Simulation summary

With r2SCAN, we obtain for Cd2GeSiO6 in R3 an atomic volume of 10.8 Å^3/atom.
With r²SCAN+rVV10, we obtain for SiB3N3H4 in No. 5 an atomic volume of 11.1 Å^3/atom.
Calculations on Co2TeO6 in No. 162 with r²SCAN+U yield an atomic volume of 9.3 Å^3/atom.
Calculations on W3Se2S4 in No. 189 with r²SCAN+rVV10 yield an atomic volume of 20.9 Å^3/atom.
Calculations on Mg2PtCd in No. 225 with r2SCAN yield an atomic volume of 17.5 Å^3/atom.
Experiment gives YGa2 (P6/mmm) a volume of 21.10 Å³/atom (diffraction). Calculations on YGa2 in No. 191 with r2SCAN yield an atomic volume of 20.8 Å^3/atom.
Calculations on Cs2Mo3As3 in No. 187 with r²SCAN+rVV10 yield an atomic volume of 27.8 Å^3/atom.
With r²SCAN+U, we obtain for LiMoF6 in No. 2 an atomic volume of 12.8 Å^3/atom.
With r2SCAN, we obtain for PtCu3Al8 in No. 221 an atomic volume of 16.1 Å^3/atom.
In the lab, AuSeBr (Pnma) shows a volume of 25.44 Å³/atom (diffraction). Calculations on AuSeBr in No. 14 with rev-vdW-DF2 yield an atomic volume of 28.2 Å^3/atom.
Calculations on Rb3PdC2F in Amm2 with r²SCAN+rVV10 yield an atomic volume of 25.9 Å^3/atom.
Calculations on LiTi6Nb3O20 in Cmm2 with r2SCAN yield an atomic volume of 10.8 Å^3/atom.